Calculated properties

- In2GaAs2Sb (space group I-4m2, #119), (1 0 0)-oriented surface, 6.4 Å slab: HSEsol calculated direct gap Eg,dir 0.919 eV
- In4Ga4As3Sb5 (space group Pmm2, #25), V_Sb^{×} (site 5 of 5), 32-atom host supercell: WC calculated energy gap between occupied and unoccupied states 0.000 eV
- L12 Fe3Ge: BLYP (remark: doubtful) spin polarization P close to the Fermi level -51.68 %
- PdNi3 (space group C2/m, #12): DFT-LDA magnetic moment per atom 0.57 μB per atom; vs experiment: Ni0.75Pd0.25 (alloy, Fm-3m): saturation moment per atom = 0.59 μB